Crystal & Space group & System & Method & Remark & Result & expt. \\
\hline
alpha-Si$_3$N$_4$ & - & +2.4% uniaxial strain parallel to [0001] & HSE06@PBE & - & calculated smallest valence-to-conduction band gap at the same k-point 6.356 eV & unstrained Si3N4 (P31c): optical gap 5.6 eV (powder, diffuse reflectance edge) \\
Li$_{14}$Fe$_2$O$_9$ & P1 & - & PBE+U & - & magnetic moment per atom 0.32 μB per atom & - \\
LuS & F$\bar{4}$3m & - & r²SCAN & - & volume per atom 26.0 Å³ per atom & LuS (Fm-3m): volume 19.12 Å³/atom (diffraction) \\
CdZnSSe & Pmc2$_1$ & -1.2% uniaxial strain parallel to [010] & GGA-PBEsol & - & strain energy per atom 0.720 meV/atom; axial stress under uniaxial loading (tensile positive) -0.756 GPa & - \\
CaCl$_2$ & - & 2D slab, in-plane ε$_{xx}$ = ε$_{yy}$ = +1.2% & revPBE+D3(BJ) & - & calculated energy band gap 5.90 eV & - \\
Mo$_2$SSe$_3$ & P$\bar{6}$m2 & (0001)-plane biaxial strain: -0.75% & HSE06@PBE & - & calculated energy band gap 0.85 eV & - \\
Ga$_2$HfZrP$_4$F$_2$ & Imm2 & - & PET-OMAD-S+D3(BJ) (machine-learned potential) & - & volume per atom 18.3 Å³ per atom & - \\
ScAlN$_2$ & P$\bar{6}$m2 & - & LAK & - & volume per atom 12.0 Å³ per atom & - \\
ice VIII (H$_2$O) & I4$_1$/amd & (001)-plane biaxial strain: -1% & CHGNet 0.3.0+D3(BJ) (machine-learned potential) & - & strain energy per atom 0.272 meV/atom; mean in-plane stress σ$_∥$ (positive = tensile) -0.717 GPa & - \\
InAl$_3$As$_4$ & P2/m & at 7.5 GPa & GGA-PBEsol & - & volume per atom 17.9 Å³ per atom & - \\
NbSnS2Se2 & P3m1 & - & PBE+D3(BJ) & - & density of states N(E) averaged over approximately E$_F$ ± 0.2 eV 0.551 states/eV per atom & - \\
IrNi$_2$Si$_6$ & P$\bar{3}$m1 & - & r²SCAN & - & density of states N(E) averaged over approximately E$_F$ ± 0.2 eV 0.262 states/eV per atom & - \\
Zn2SSe & P-4m2 & -1.5% biaxial strain in the (100) plane & PBE0@PBE & - & calculated energy band gap 3.49 eV & - \\
PbSi$_4$C$_5$ & R3m & (0001)-plane biaxial strain: +2.4% & GFN1-xTB (tight binding) & - & hole effective mass (harmonic mean over directions) 1.503 m0; strain energy per atom 18.26 meV/atom; mean in-plane stress σ$_∥$ (positive = tensile) 9.481 GPa & - \\
ScAg$_3$C & Pm$\bar{3}$m & - & GGA-PBEsol & - & formation energy 0.55 eV/atom & - \\
W$_3$MoO$_{12}$ & P4 & -2% uniaxial strain parallel to [001] & GGA-PBE & - & calculated energy band gap 0.61 eV & - \\
TaVSi$_4$ & P2 & - & GGA-PBE & - & density of states N(E) averaged over approximately E$_F$ ± 0.4 eV 0.377 states/eV per atom & - \\
Sb$_2$AlP$_2$As & P3m1 & - & HSE03 & - & calculated smallest valence-to-conduction band gap at the same k-point 1.161 eV & - \\
Sr3Ru2SnO9 & P4/mmm & +2% biaxial strain in the (110) plane & DFT-LDA & - & magnetic moment per atom 0.26 μB per atom & - \\
Ge$_2$VSbTe$_5$ & P3m1 & -0.5% uniaxial strain parallel to [11$\bar{2}$0] & rev-vdW-DF2 & - & density of states N(E) averaged over approximately E$_F$ ± 0.2 eV 0.446 states/eV per atom; DOS spin polarization near E$_F$ 90.67 %; maximum spin magnetic moment on a single atom 2.105 μB; strain energy per atom 0.149 meV/atom; axial stress under uniaxial loading (tensile positive) -0.284 GPa & - \\
SmRuSi & P4/nmm & +2.4% equibiaxial strain in (001), other strain components zero & GGA-PBEsol & - & density of states N(E) averaged over approximately E$_F$ ± 0.2 eV 3.751 states/eV per atom; DOS spin polarization near E$_F$ 92.24 %; maximum spin magnetic moment on a single atom 5.502 μB; strain energy per atom 16.08 meV/atom; mean in-plane stress σ$_∥$ (positive = tensile) 5.498 GPa & - \\
AuAg2Bi2 & Cmce & at 2 GPa & r²SCAN & - & volume per atom 22.9 Å³ per atom & - \\
YSc2In2N5 & R3m & - & GGA-PBEsol & - & electron band mass 0.55 m0 & - \\
Fe$_2$CoNiB$_4$ & Pm & - & r²SCAN+rVV10 & doubtful & density of states N(E) averaged over approximately E$_F$ ± 0.2 eV 0.367 states/eV per atom; DOS spin polarization near E$_F$ -43.45 %; maximum spin magnetic moment on a single atom 1.309 μB & - \\